Computed values

* cubic Na2 Rh1 [Fm-3m, #225], at 1 GPa: CHGNet 0.3.0 (machine-learned potential) (remark: without LO-TO splitting) ω_max(Γ) 174 cm^-1
* Al3BP3Sb [Amm2]: PBEsol (remark: without LO-TO splitting) ω_max(Γ) 604 cm^-1
* Tl6MoO12 [R-3]: PET-OMAD-S (machine-learned potential) (remark: without LO-TO splitting) ω_max(Γ) 753 cm^-1
* tetragonal Rh2 Sc3 Ti1 [P4mm, #99]: r²SCAN (remark: without LO-TO splitting) ω_max(Γ) 274 cm^-1
* rhombohedral Br6 Cs2 In1 Sc1 [R-3, #148]: optPBE-vdW (remark: without LO-TO splitting) ω_max(Γ) 214 cm^-1
* cubic Cu1 H3 Ni1 [Pm-3m, #221]: PET-OMat-S (machine-learned potential) (remark: without LO-TO splitting) ω_max(Γ) 1675 cm^-1
* rhombohedral gallium(III) nitride (GaN) [R3m, #160], biaxially strained by +1.6% in the (0001) plane: PBEsol (remark: without LO-TO splitting) ω_max(Γ) 690 cm^-1; vs measured: unstrained GaN (F-43m): highest zone-centre phonon = 552 cm⁻¹
* monoclinic ordered Mg0.5Hg0.5GeTe2 [P2/m, #10], keeping the MgSn2HgTe4 lattice: r²SCAN (remark: without LO-TO splitting) ω_max(Γ) 174 cm^-1
* cubic Co1 Ge1 Pt1 [F-43m, #216]: r²SCAN (remark: without LO-TO splitting) ω_max(Γ) 259 cm^-1
* Sc2HfTe4 [Cmmm], +2% biaxial strain in the (001) plane: r²SCAN (remark: without LO-TO splitting) ω_max(Γ) 210 cm^-1
* GeSiO4 [Cmmm]: PBEsol (remark: without LO-TO splitting) ω_max(Γ) 871 cm^-1
* hexagonal K1 O2 Rh1 [P6_3/mmc, #194]: r²SCAN (remark: without LO-TO splitting) ω_max(Γ) 544 cm^-1
* cubic Al1 Co7 [Fm-3m, #225], uniaxially strained by +1.5% along [001], zero transverse strain: PBEsol (remark: without LO-TO splitting) ω_max(Γ) 378 cm^-1
* RbInS2 [I4/mcm]: PBEsol (remark: without LO-TO splitting) ω_max(Γ) 330 cm^-1
* orthorhombic Pd5 Ti1 [Cmmm, #65]: r²SCAN (remark: without LO-TO splitting) ω_max(Γ) 217 cm^-1
* Mg3Zn2Se5 [I-4m2]: HSE06 (remark: without LO-TO splitting) ω_max(Γ) 343 cm^-1